DFT results

Formula	Space group	System	Method	Result	measured
rhombohedral Sr3Ta2O8	R-3m	-	HSE06@PBE	calculated lowest direct bandgap 5.737 eV	-
monoclinic In3Bi3Te5Se	Cm	-	HISS	calculated lowest direct bandgap 0.743 eV	-
Mo2O2ICl7	P1	-	DFT (LDA)	calculated lowest direct bandgap 0.622 eV	-
orthorhombic nitrogen	Immm	at a pressure of 4.5 GPa	r²SCANh	calculated lowest direct bandgap 8.641 eV; median optical transition energy E_med 12.51 eV	N2 (Pa-3): optical gap 8.5 eV (film, 6 K, VUV absorption)
monoclinic Sr2AuSbO6	C2/m	at the lattice parameters of Sr2AuBiO6	DFT-HSE06	calculated lowest direct bandgap 3.321 eV; orientationally averaged effective hole mass (harmonic average) 2.919 mₑ	-
monoclinic lead tetrafluoride	C2/c	-	evGW0@PBEsol	calculated lowest direct bandgap 3.273 eV	-
rhombohedral BaAl2ZrO6	R-3	-	DD-r²SCANH	calculated lowest direct bandgap 6.966 eV; median optical transition energy E_med 13.28 eV	-
Ruddlesden–Popper K2SrTa2O7	-	-	DFT-PBEsol	calculated lowest direct bandgap 2.444 eV	-